DFT results

## CaGe$_2$Zn$_3$ (C2/m, no. 12)
r2SCAN+SOC results
remark: doubtful: it includes the strain energy of another functional's geometry
formation enthalpy: -0.26 eV/atom

## BaFGaSb (P4/nmm, no. 129)
r²SCAN results
lattice constant a: 4.862 Å
unit cell dimension c: 8.418 Å
crystallographic density D$_x$: 5.804 g/cm^3
mean nearest-neighbour distance: 2.748 Å
minimum nearest-neighbour distance: 2.713 Å

## Ga$_8$RhSc$_2$ (Cmmm, no. 65)
r²SCAN results
N(E) within ~0.4 eV of E$_F$: 0.306 states/eV per atom

## NiSi, (001) film, about 8 Å thick, with Ti for the outermost Ni
vdW-DF-cx results
calculated bandgap: 0.00 eV

## CMo$_2$Ta (P6$_3$/mmc, no. 194)
r²SCAN results
formation enthalpy: -0.05 eV/atom

## CdHg3Zn3Te7 (R3m), neutral Hg-on-Zn antisite (site 2 of 3), 42-atom cell, from the pure elements
PET-OMAD-S (machine-learned potential) results
formation energy E$_f$: 0.45 eV

## N$_4$YZr$_3$ (Pm-3m, no. 221), neutral nitrogen monovacancy (next to 6 Zr), 32-atom cell
HSE results
N(E) within ~0.4 eV of E$_F$: 0.264 states/eV per atom

## platinum monosulfide (P4$_2$/m, no. 84), tantalum atom occupying a platinum lattice site (site 1 of 3), 1 in 16
MS1 results
remark: doubtful: it includes the strain energy of another functional's geometry
substitution energy: 1.05 eV

## N$_4$Ti$_4$V (I4/m, no. 87), (001)-oriented surface, 8.4 Å film
TM results
N(E) within ~0.2 eV of E$_F$: 0.490 states/eV per atom

## CsCuNa$_2$O$_2$ (I4/mmm, no. 139)
HSE results
calculated maximum gap around the Fermi energy: 3.536 eV
calculated E$_{LUMO}$ − E$_{HOMO}$: 3.536 eV

## Hf$_3$P$_{18}$W$_2$Zr$_{13}$ (C2, no. 5), close pair
HSE results
N(E) within ~0.4 eV of E$_F$: 0.420 states/eV per atom

## AsBiMg$_2$Rb$_2$ (Imma, no. 74)
SCAN+rVV10 results
conduction-band effective mass: 0.11 m0

## Al$_2$NY$_6$ (Fm-3m, no. 225), (111)-oriented surface, 5.5 Å film
GGA-PBEsol results
WF: 3.65 eV

## Mg$_2$O$_6$TiZr (P4mm, no. 99), vanadium atom occupying a titanium lattice site, 1 in 4
r²SCAN results
lattice constant a: 3.809 Å
unit cell dimension c: 10.38 Å
average distance from the dopant site to its nearest neighbor: 1.637 Å
ΔV$_{atom}$/V$_{atom}$: -0.389 %

## half-Heusler RuSbV, (110)-oriented surface, 6.3 Å film
r²SCAN results
surface formation energy: 1.87 J m-2

## Ag$_3$AuS$_2$ (Ibam, no. 72)
r²SCAN results
remark: doubtful: it relaxed to a cell whose proportions differ from the given one's by over 8%
volume per atom: 19.6 Å³/atom
measured: Ag3AuS2 (P4132): volume = 19.13 Å³/atom (diffraction)

## AgF$_6$Ti (P-1, no. 2), neutral oxygen interstitial defect, 32-atom cell
PBE0 results
calculated E$_{LUMO}$ − E$_{HOMO}$: 3.077 eV
M$_{tot}$ per cell: 4 μ_B
maximum local spin moment: 0.704 μ_B

## Br$_2$Cs (I4/mmm, no. 139), (110)-oriented surface, 6.9 Å film
MS1 results
remark: doubtful: it includes the strain energy of another functional's geometry
surface formation energy: 0.07 J m-2

## AuLaS$_2$ (C2/m, no. 12), (010)-oriented surface, 11.5 Å film
mTASK results
ionization potential (IP): 4.90 eV

## gold (R-3m, no. 166), (0001)-oriented surface, 14.3 Å film
EAM (force field) results
surface formation energy: 0.78 J m-2
measured: Au (fcc, Fm-3m): mean surface energy = 1.4 J/m²

## Ir2AuZn3 (P2/m)
PET-OMAD-S (machine-learned potential) results
shear modulus (VRH average): 69.28 GPa
Hill-averaged Young's modulus: 185.7 GPa
Poisson's ratio from the Hill-averaged bulk and shear moduli: 0.340
longitudinal wave velocity of the polycrystalline aggregate: 4.291 km/s
isotropic aggregate V$_S$: 2.113 km/s
Debye temperature Θ$_D$ from the average sound velocity: 294.0 K

## PuP (Fm-3m), S substituting for P, 1 in 16
r²SCAN results
remark: doubtful: the cell isn't fully relaxed
substitution energy: -2.53 eV

## CoGeHf (P-62m, no. 189)
GGA-PBEsol results
N(E) within ~0.4 eV of E$_F$: 0.642 states/eV per atom
spin polarisation near the Fermi level: 2.71 %
maximum local spin moment: 0.227 μ_B

## Ag$_2$LaO$_4$ (C2/c, no. 15)
DFT-LDA results
N(E) within ~0.4 eV of E$_F$: 0.484 states/eV per atom

## GeNbNi (Pnma, no. 62), (100)-oriented surface, 12.5 Å film
r2SCAN+rVV10 results
N(E) within ~0.2 eV of E$_F$: 0.804 states/eV per atom

## BiMg$_3$Pt$_{12}$ (P4/mmm, no. 123), neutral platinum monovacancy (site 5 of 5), 32-atom cell
mBEEF results
N(E) within ~0.4 eV of E$_F$: 0.634 states/eV per atom

## Cu$_2$NiTi, (010)-cut slab, about 8 Å thick (on the ordered crystal's own axes)
r²SCAN results
calculated bandgap: 0.00 eV

## YScO3 (Imma)
HSE12s results
calculated maximum gap around the Fermi energy: 5.486 eV
calculated E$_{LUMO}$ − E$_{HOMO}$: 5.486 eV
measured: YScO3 (phase not stated): band gap = 5.8 eV (film, co-sputtered on Ge)

## M'-lutetium tantalate (P2/c, no. 13), niobium atom occupying a lutetium lattice site, 1 in 4
N12 results
substitution energy: 4.91 eV

## BeMn$_3$Se$_4$ (P-43m, no. 215)
r²SCAN results
remark: not the ground state
crystallographic density D$_x$: 4.333 g/cm^3
mean nearest-neighbour distance: 2.383 Å
lattice constant a: 5.726 Å
average distance d$_{avg}$ from Be to the 4 nearest atoms: 2.282 Å
average distance d$_{avg}$ from Mn to the 4 nearest atoms: 2.552 Å

## hafnium disilicide, (0001)-cut slab, about 11 Å thick, with Zr for the outermost Hf
HSE results
calculated bandgap: 0.00 eV

## Al$_8$Ir$_2$V (Immm, no. 71)
r²SCAN results
lattice constant a: 3.964 Å
cell length b: 7.457 Å
unit cell dimension c: 11.11 Å
crystallographic density D$_x$: 6.584 g/cm^3
mean nearest-neighbour distance: 2.595 Å
minimum nearest-neighbour distance: 2.574 Å